[rVV10] rhombohedral Mn2SSe2 in R-3m, rhombohedral (remark: without LO-TO splitting): highest phonon wavenumber at q = 0 (without LO–TO splitting) = 245 cm^-1
[PET-OMAD-S (machine-learned potential)] monoclinic Ti3InN in C2/m, monoclinic (remark: without LO-TO splitting): highest phonon wavenumber at q = 0 (without LO–TO splitting) = 624 cm^-1
[PET-OMAD-S (machine-learned potential)] monoclinic Y4CTe2 in C2/m, monoclinic (remark: without LO-TO splitting): highest phonon wavenumber at q = 0 (without LO–TO splitting) = 436 cm^-1
[SevenNet-0 (machine-learned potential)] rhombohedral RuNiCu2 in R3m, rhombohedral (remark: without LO-TO splitting): highest phonon wavenumber at q = 0 (without LO–TO splitting) = 237 cm^-1
[EAM (force field)] rhombohedral W6Ag in R-3, rhombohedral (remark: without LO-TO splitting): highest phonon wavenumber at q = 0 (without LO–TO splitting) = 208 cm^-1
[DFT (PBEsol)] orthorhombic GaVO4 in Cmcm, orthorhombic (remark: without LO-TO splitting): highest phonon wavenumber at q = 0 (without LO–TO splitting) = 947 cm^-1
[PET-MAD-S 1.6 (machine-learned potential)] tetragonal HgGa2Po4 in I-42m, tetragonal (remark: without LO-TO splitting): highest phonon wavenumber at q = 0 (without LO–TO splitting) = 198 cm^-1
[SevenNet-l3i5 (machine-learned potential)] Sc3Ag2Ga4 in C2/m (remark: without LO-TO splitting): highest phonon wavenumber at q = 0 (without LO–TO splitting) = 222 cm^-1
[MACE-MPA-0 (machine-learned potential)] monoclinic Na6MgSn2 in C2/m, monoclinic (remark: without LO-TO splitting): highest phonon wavenumber at q = 0 (without LO–TO splitting) = 283 cm^-1
[MEAM (force field)] orthorhombic Mn6Co5Ni in Immm, orthorhombic (remark: without LO-TO splitting): highest phonon wavenumber at q = 0 (without LO–TO splitting) = 270 cm^-1
[r2SCAN meta-GGA] rhombohedral Mn2Fe4Ni in R-3m, rhombohedral (remark: without LO-TO splitting): highest phonon wavenumber at q = 0 (without LO–TO splitting) = 310 cm^-1
[DFT (PBEsol)] tetragonal La2Sc2Ge2N in I4/mmm, tetragonal (remark: without LO-TO splitting): highest phonon wavenumber at q = 0 (without LO–TO splitting) = 453 cm^-1
[EAM (force field)] Fe3Pt2Pd in P2/m (remark: without LO-TO splitting): highest phonon wavenumber at q = 0 (without LO–TO splitting) = 253 cm^-1
[SevenNet-l3i5 (machine-learned potential)] orthorhombic Sr3SeTe2 in Immm, orthorhombic (remark: without LO-TO splitting): highest phonon wavenumber at q = 0 (without LO–TO splitting) = 118 cm^-1
[DFT (PBEsol)] tetragonal Ca5PdAu4 in P4/mmm, tetragonal (remark: without LO-TO splitting): highest phonon wavenumber at q = 0 (without LO–TO splitting) = 231 cm^-1
[DFT (PBEsol)] tetragonal AgCd2GaSe4 in I-42m, tetragonal (remark: without LO-TO splitting): highest phonon wavenumber at q = 0 (without LO–TO splitting) = 234 cm^-1
[rVV10] monoclinic ordered WSe0.5Te1.5 in Cm, monoclinic (remark: without LO-TO splitting): highest phonon wavenumber at q = 0 (without LO–TO splitting) = 249 cm^-1
[DFT (PBEsol)] monoclinic Rb4Au2O in C2/m, monoclinic (remark: without LO-TO splitting): highest phonon wavenumber at q = 0 (without LO–TO splitting) = 260 cm^-1
[PET-OMat-S (machine-learned potential)] Sc5NiAg4 in P4/mmm (remark: without LO-TO splitting): highest phonon wavenumber at q = 0 (without LO–TO splitting) = 242 cm^-1
[PET-OMAD-S (machine-learned potential)] La2CuSi2 in C2/m (remark: without LO-TO splitting): highest phonon wavenumber at q = 0 (without LO–TO splitting) = 390 cm^-1
[r2SCAN meta-GGA] cubic Y2RuCo in Fm-3m, cubic (remark: without LO-TO splitting): highest phonon wavenumber at q = 0 (without LO–TO splitting) = 189 cm^-1
[EAM (force field)] tetragonal Pt2NiCu3 in I41/amd, tetragonal (remark: without LO-TO splitting): highest phonon wavenumber at q = 0 (without LO–TO splitting) = 266 cm^-1
[DFT (PBEsol)] orthorhombic Pb4SnSe5 in Immm, orthorhombic (remark: without LO-TO splitting): highest phonon wavenumber at q = 0 (without LO–TO splitting) = 147 cm^-1; vs experiment: Pb0.8Sn0.2Se (alloy, Fm-3m): highest zone-centre phonon = 49 cm⁻¹ (film, 300 K, infrared reflectance)
[MACE-MPA-0+D3(BJ) (machine-learned potential)] monoclinic HfSn3S4Se4 in Cm, monoclinic (remark: without LO-TO splitting): highest phonon wavenumber at q = 0 (without LO–TO splitting) = 300 cm^-1
[DFT (PBEsol)] monoclinic Sr2AgAl in P21/m, monoclinic (remark: without LO-TO splitting): highest phonon wavenumber at q = 0 (without LO–TO splitting) = 242 cm^-1
[MACE-MPA-0 (machine-learned potential)] Hf3TiPd2 in P4mm (remark: without LO-TO splitting): highest phonon wavenumber at q = 0 (without LO–TO splitting) = 233 cm^-1
[EAM (force field)] orthorhombic Pt4Pd3 in Immm, orthorhombic (remark: without LO-TO splitting): highest phonon wavenumber at q = 0 (without LO–TO splitting) = 199 cm^-1
[PET-OMat-S (machine-learned potential)] orthorhombic PtSnSe in Pca21, orthorhombic (remark: without LO-TO splitting): highest phonon wavenumber at q = 0 (without LO–TO splitting) = 195 cm^-1
[SevenNet-0 (machine-learned potential)] trigonal Au2In6Sn in P-3m1, trigonal (remark: without LO-TO splitting): highest phonon wavenumber at q = 0 (without LO–TO splitting) = 100 cm^-1
[rVV10] monoclinic ordered Hf0.5Ti0.5S0.5Se1.5 in Pm, monoclinic (remark: without LO-TO splitting): highest phonon wavenumber at q = 0 (without LO–TO splitting) = 298 cm^-1
[PET-MAD-S 1.6 (machine-learned potential)] orthorhombic BaMg5Ga2 in Immm, orthorhombic (remark: without LO-TO splitting): highest phonon wavenumber at q = 0 (without LO–TO splitting) = 280 cm^-1
[DFT (PBEsol)] tetragonal Mg4YPt5 in P4/mmm, tetragonal (remark: without LO-TO splitting): highest phonon wavenumber at q = 0 (without LO–TO splitting) = 371 cm^-1